Formula & Symmetry & System & Functional & Remark & Result & measured \\
\hline
TlSbF$_6$ (thallium(I) hexafluoroantimonate) & C2/m & - & DFT (LDA) & doubtful & conduction-band effective mass 0.99 m0 & - \\
MgYCu$_2$ & Fm-3m & - & DFT-HSE06 & without LO-TO splitting & maximum zone-center phonon frequency (no LO-TO splitting) 227 cm^-1 & - \\
CsNaLiP & R3m & - & DFT (LDA) & - & V/N 28 Å³/atom & - \\
YScV$_2$O$_8$ & I-4 & - & mBJ & doubtful & hole conductivity effective mass (directional harmonic mean) 2.304 m0 & - \\
TiVTaS6 & P3m1 & on the lattice of TiSnTaS6 & HSE06+D3(BJ) & - & calculated band gap 0.0 eV & - \\
YPd$_2$AlGa$_2$ & P-3m1 & - & DFT-r2SCAN & - & crystallographic density D$_x$ 7.303 g/cm³; average nearest-neighbor distance 2.639 angstrom; lattice constant a 4.244 angstrom; c-axis lattice parameter 6.825 angstrom; average of the 14 shortest interatomic distances from the Al site 2.887 angstrom & - \\
SrGeN2 & I-42d & - & DFT (LDA) & - & ΔE$_f$ -0.9 eV per atom & - \\
K2SnTeO6 & R3 & - & DFT-r2SCAN & - & lattice constant a 5.428 angstrom; c-axis lattice parameter 18.21 angstrom; crystallographic density D$_x$ 4.509 g/cm³; average nearest-neighbor distance 2.088 angstrom & - \\
PtRh$_2$Al$_4$ & Cmmm & - & DFT-HSE06 & doubtful: it includes the strain energy of another functional's geometry & ΔE$_f$ -1.2 eV per atom & - \\
YHBrI & P63mc & - & HSE06+D3 & - & lattice constant a 3.898 angstrom; c-axis lattice parameter 15.09 angstrom; crystallographic density D$_x$ 4.961 g/cm³; average nearest-neighbor distance 2.625 angstrom & - \\
LaAlS$_2$ & Pmn2$_1$ & - & AM05 & - & ΔE$_f$ -1.4 eV per atom & - \\
cubic cadmium(II) selenide & F-43m & - & B3PW91 & - & V/N 29 Å³/atom & CdSe (P63mc): volume = 28.05 Å³/atom (diffraction) \\
AgAlTeSe & Pm & - & DFT-PBEsol & - & density of states N(E) averaged over approximately E$_F$ ± 0.4 eV 0.087 states/eV per atom; Voigt–Reuss–Hill shear modulus 15.23 GPa; VRH-averaged elastic modulus E 41.16 GPa; highest Γ-point phonon frequency of the simulation cell 392.1 cm^-1; ΔE$_{mix}$ vs. Pmn21 AgAlTe$_2$ and Pmn21 AgAlSe$_2$ 14.96 meV per atom; ν$_H$ 0.352 & - \\
CaAl$_2$SeTe$_3$ & P1 & - & DFT-HSE06 & - & ΔE$_f$ -1.0 eV per atom & - \\
MnMoN2 & P63/mmc & - & optPBE-vdW & not the ground state & density of states N(E) averaged over approximately E$_F$ ± 0.2 eV 0.255 states/eV per atom; DOS spin polarization near E$_F$ 23.80 %; maximum spin magnetic moment on a single atom 4.141 μ_B & - \\
Ti$_2$TaW$_5$ & C2/m & +4.5% isotropic strain within the (001) plane & DFT-HSE06 & - & V/N 17 Å³/atom & - \\
TlCdRhI$_6$ & P312 & - & revPBE0 & - & calculated direct band gap 2.974 eV & - \\
GeS (germanium(II) sulfide) & P3m1 & - & r2SCAN+rVV10 & doubtful: it relaxed to a cell whose proportions differ from the given one's by over 8% & softest optical mode frequency at q = 0 (negative if unstable) 246.1 cm^-1 & - \\
Li$_3$AgSi$_2$O$_6$ & P2$_1$ & - & CAM-B3LYP & - & calculated direct band gap 7.268 eV & - \\
Ag$_2$CuSiTe$_4$ & I-42m & [001] axis strained uniaxially by +1% & DFT (LDA) & - & density of states N(E) averaged over approximately E$_F$ ± 0.2 eV 0.490 states/eV per atom & - \\
NaBaSF & P4/nmm & +3.6% uniaxial strain along [001], other dimensions held & DFT-PBEsol & - & static dielectric constant 14 & - \\
Hf2Zr3NbN6 & P-62m & - & DFT (LDA) & - & ΔE$_f$ -2.0 eV per atom & - \\
Sc$_4$HfTiIr$_6$ & C2/m & - & rev-vdW-DF2 & doubtful: it includes the strain energy of another functional's geometry & ΔE$_f$ -1.0 eV per atom & - \\
Sr$_2$CuIn$_3$ & Cm & in the unit cell of Sr$_2$AuIn$_3$ & HISS & - & calculated band gap 0.0 eV & - \\
IrPTe & P213 & - & DFT-PBEsol & - & static dielectric constant 24 & - \\
ordered Sb2S0.5Se0.5Te2 & Cm & - & rVV10 & - & bulk modulus B 36 GPa & - \\
HfZrPd$_4$ & F-43m & - & TM & - & density of states N(E) averaged over approximately E$_F$ ± 0.2 eV 0.928 states/eV per atom & - \\
CaCu5Si & P4/mmm & - & DFT-PBEsol & without LO-TO splitting & maximum zone-center phonon frequency (no LO-TO splitting) 325 cm^-1 & - \\
M'-gadolinium orthotantalate & - & +2% isotropic strain within the (001) plane & r2SCAN0 & - & magnetization M 1.2 μB per atom & unstrained GdTaO4 (C2/c): saturation moment per atom = 1.147 μB (powder, saturating magnetisation at 2 K and 9 T) \\
LiSrAs & P-6m2 & - & DFT-PBEsol & without LO-TO splitting & maximum zone-center phonon frequency (no LO-TO splitting) 406 cm^-1 & - \\
Ge4STe3 & C2/m & - & PET-OMat-S (machine-learned potential) & without LO-TO splitting & maximum zone-center phonon frequency (no LO-TO splitting) 164 cm^-1 & - \\
LaNi$_3$Cu$_2$ & P6/mmm & under biaxial strain of +2.4% in the (0001) plane, other dimensions fixed & r2SCAN+SOC & - & calculated band gap 0.0 eV & unstrained LaNi3Cu2 (Haucke compound, P6/mmm): band gap = 0 eV (a metal, no gap) \\